DFT results

With r²SCAN, we obtain for hexagonal InGaO3 a volume of 12 Å³/atom. Measurements on it find a volume of 11.42 Å³/atom (diffraction).